formula & space group & case & functional & result & measured \\
\hline
Tl & Im-3m & no spin & r2SCAN+rVV10 & formation enthalpy 0.01 eV atom⁻¹ & - \\
sodium zinc antimonide (0001) surface & P63/mmc, #194 & - & r2SCAN+rVV10 & ionization potential (semilocal DFT) 2.79 eV; semi-local DFT electron affinity (EA) 1.73 eV & - \\
MoCo & R-3m & (0001) surface & r2SCAN meta-GGA & γ_surf 2.75 J/m2 & - \\
Sr2IrO4 & I41/acd & - & r2SCAN meta-GGA & K0 142 GPa & bulk modulus = 162 GPa (20 K, synchrotron powder XRD in a diamond anvil cell with helium) \\
Cs2MgBr4 & I4/mmm & - & r2SCAN+rVV10 & mean atomic volume 35.9 Å³ per atom & - \\
BiCd2O2(AsO4) & Cmc21, #36 & - & HSE06 hybrid DFT & calculated min. direct gap 3.35 eV & - \\
Sc2TiN & Immm, #71 & - & r2SCAN meta-GGA & surface energy of the most stable facet and termination in the N-rich limit 1.27 J/m2; N-rich-limit work function ϕ of the energetically favoured termination of the easiest-to-form face 3.17 eV & - \\
TbAg4Cd & F-43m, #216 & - & r2SCAN meta-GGA & shear modulus μ 35 GPa; E 93 GPa & - \\
BiInSe2 & C2/m, #12 & V_Bi^{0}, Bi-rich growth conditions & r2SCAN+rVV10 & E_f 1.10 eV & - \\
D019 Mn3Ga & - & - & r2SCAN meta-GGA & elongation ratio of the Wulff shape 1.11; ECS flatness 1; Wulff area fraction of the main facet family 42 %; mean specific surface energy of the Wulff polyhedron 1.40 J/m2; ΔEf (5 nm particle) 0.010 eV atom⁻¹; sphericity (Wulff construction) 0.93 & - \\
Mn6Zn2CN & P4/mmm & - & r2SCAN meta-GGA & shear modulus μ 79 GPa; E 194 GPa & - \\
LiCa7V8O16 (010) surface & C2/m, #12 & - & r2SCAN meta-GGA & γ_surf 1.48 J/m2 & - \\